| formula | space group | functional | volume [Å³ per atom] | experiment |
|---|---|---|---|---|
| Fe2Ru3Al | P4/mmm, #123 | r2SCAN meta-GGA | 13.1 | - |
| GdRu3B2 | P6/mmm, #191 | r2SCAN meta-GGA | 13.2 | volume = 13.17 Å³/atom (diffraction) |
| AuGaSiF6 | P3, #143 | r2SCAN meta-GGA | 15.2 | - |
| Ca5CAs2 | P21/m, #11 | r2SCAN meta-GGA | 25.8 | - |